First-principles data

According to HSE12s, Au2ZnSiS2Te2 in C2 has a calculated band-gap energy of 2.02 eV.
According to LC-ωPBE, C6H8Al2O4 in P-1 (at 1.5 GPa) has a calculated band-gap energy of 8.97 eV.
At the GGA-PBEsol level, Zr5Ir4Co in P4/mmm shows a calculated band-gap energy of 0.00 eV.
At the GAM level, Ga2Al2NAs3 in P-4m2 shows a calculated band-gap energy of 0.58 eV.
According to r²SCAN+D4, C2As2F12N2Te4 in P21/c (at 1 GPa) has a calculated band-gap energy of 1.65 eV.
At the HSE level, ZnInSbTe in R3m shows a calculated band-gap energy of 0.95 eV.
At the GGA-PBEsol level, FeV2InN in P4/mmm shows a calculated band-gap energy of 0.00 eV.
According to OFR2, CoPt2Ni in P4/mmm has a calculated band-gap energy of 0.00 eV.
At the HSE level, wurtzite InSb shows a calculated band-gap energy of 0.33 eV. In experiments on InSb (zincblende, F-43m), the band gap is 0.18 eV (298 K).
At the MS0 level, ZrWCrC in P-6m2 shows a calculated band-gap energy of 0.00 eV.
According to HSE06+D3(BJ), Sn3S2Te4 in P3m1 has a calculated band-gap energy of 0.00 eV.
According to r²SCAN+rVV10, MnS2 in P6_3mc has a calculated band-gap energy of 0.24 eV. In the lab, MnS2 (Pa-3) shows a band gap of 2.0 eV (approximate value quoted from Zhou et al.).